Simulation summary

DFT-r2SCAN gives Ge7S2Te5 [Cm] a lattice parameter a of 7.764 Å, a b-axis lattice constant of 4.082 Å and a cell parameter along the c axis of 23.48 Å.

DFT-r2SCAN gives Tl substituting for Ga in chalcopyrite CuGaSe2 [I-42d] (6.25% Tl) a lattice parameter a of 5.624 Å, a cell parameter along the c axis of 11.15 Å, a mean distance between the dopant and its 4 nearest neighbours of 2.663 Å and a relative change in volume per atom of 1.055 %.

DFT-r2SCAN gives substitutional P on the O site (P_O) in BiSeO [I4/mmm] (1 of 10 replaced) a lattice parameter a of 4.087 Å, a cell parameter along the c axis of 15.62 Å, a mean distance between the dopant and its 4 nearest neighbours of 2.679 Å and a relative change in volume per atom of 5.239 %.

DFT-r2SCAN gives substitutional P on the As site (P_As) in Y2ScAs2 [P4/mbm] (1 of 12 replaced) a lattice parameter a of 7.536 Å, a cell parameter along the c axis of 3.981 Å, a mean distance between the dopant and its 9 nearest neighbours of 2.968 Å and a relative change in volume per atom of -0.564 %.

DFT-r2SCAN predicts that Li substituting for Ag in Zr2AgSe4 [I41/amd] (1 in 4) has a lattice parameter a of 7.899 Å, a cell parameter along the c axis of 11.20 Å, a mean distance between the dopant and its 4 nearest neighbours of 2.513 Å and a relative change in volume per atom of -0.858 %.

DFT-r2SCAN gives substitutional Ni on the Pt site (Ni_Pt) (site 1 of 7) in Ru5Pt7 [Cm] (1 of 21 replaced) a lattice parameter a of 11.63 Å, a b-axis lattice constant of 3.835 Å, a cell parameter along the c axis of 8.669 Å, a mean distance between the dopant and its 12 nearest neighbours of 2.729 Å and a relative change in volume per atom of -0.764 %.

DFT-r2SCAN predicts that InGa4BP6 [P1] has a lattice parameter a of 3.806 Å, a b-axis lattice constant of 6.619 Å and a cell parameter along the c axis of 10.10 Å.

DFT-r2SCAN predicts that substitutional Ag on the Mg site (Ag_Mg) in MgSc2Au [P4/mmm] (dopant: Ag, 12.5%) has a lattice parameter a of 4.788 Å, a cell parameter along the c axis of 3.539 Å, a mean distance between the dopant and its 14 nearest neighbours of 3.180 Å and a relative change in volume per atom of -0.336 %.

DFT-r2SCAN predicts that NiAuCu2Zn4 [R-3m] has a lattice parameter a of 4.178 Å and a cell parameter along the c axis of 20.80 Å.

DFT-PBEsol predicts that RuCo2Ni [R3m] has a lattice parameter a of 2.536 Å, a cell parameter along the c axis of 24.34 Å, a density of 10.20 g/cm^3, an average nearest-neighbor distance of 2.464 Å and a shortest interatomic distance of 2.428 Å.

r2SCAN+rVV10 predicts that substitutional Ru on the Ti site (Ru_Ti) in 1T-titanium disulfide [P-3m1] (1 of 9 replaced) has a lattice parameter a of 3.376 Å, a cell parameter along the c axis of 5.775 Å, a mean distance between the dopant and its 6 nearest neighbours of 2.406 Å and a relative change in volume per atom of -1.441 %.

DFT-r2SCAN gives Hf3Ir5B2 [P4/mbm] a lattice parameter a of 9.236 Å and a cell parameter along the c axis of 3.374 Å. Experimentally, it has a = 9.264, c = 3.307 Å (single crystal, single-crystal X-ray diffraction).

DFT-HSE06 predicts that wurtzite gallium antimonide has a lattice parameter a of 4.326 Å, a cell parameter along the c axis of 7.129 Å, a density of 5.505 g/cm^3, an average nearest-neighbor distance of 2.654 Å and an average distance from Sb to its 4 nearest neighbors of 2.657 Å. Measurements on GaSb (F-43m) find a density of 5.6137 g/cm³ (single crystal, 298 K).

DFT-PBEsol gives a (111) film of Mg3Ga (about 12 Å thick) a lattice parameter a of 6.100 Å, an average nearest-neighbor distance of 3.008 Å and an out-of-plane distance between the outermost atoms of 10.13 Å.

DFT-r2SCAN predicts that substitutional Ga on the Si site (Ga_Si) in Ta2Co3Si [P63/mmc] (1 of 6 replaced) has a lattice parameter a of 4.810 Å, a cell parameter along the c axis of 7.522 Å, a mean distance between the dopant and its 6 nearest neighbours of 2.407 Å and a relative change in volume per atom of 0.567 %.

DFT-r2SCAN predicts that LaPt6Ge3Si [P-6m2] has a lattice parameter a of 7.242 Å and a cell parameter along the c axis of 4.033 Å.